With PET-MAD-S 1.6 (machine-learned potential), we obtain for the (010) TaNbMoP3 surface (space group Amm2, orthorhombic) (9.8 Å film) (remark: doubtful: the cells may differ in a second way, such as a distortion that only some of them made, so their differences needn't come from the stated change) a surface energy per unit area of 2.41 J m⁻².
Calculations on Ca3VN3 (space group Cmcm, orthorhombic) with r²SCAN+D3(BJ) yield a volume of 15.6 Å³/atom. When Ca3VN3 (Cmcm) is measured, the volume is 16.04 Å³/atom (diffraction).